{"compound": "Li2MnO3", "space_group": "Fddd", "method": "r²SCAN+U", "formation energy [eV/atom]": -2.20, "measured": "Li2MnO3 (C2/m): formation enthalpy -1230 kJ/mol (powder, quoted experimental value)"}
{"compound": "Fe2Sr3O4Cl2", "space_group": "No. 139", "method": "r²SCAN+rVV10", "calculated band gap [eV]": 1.73}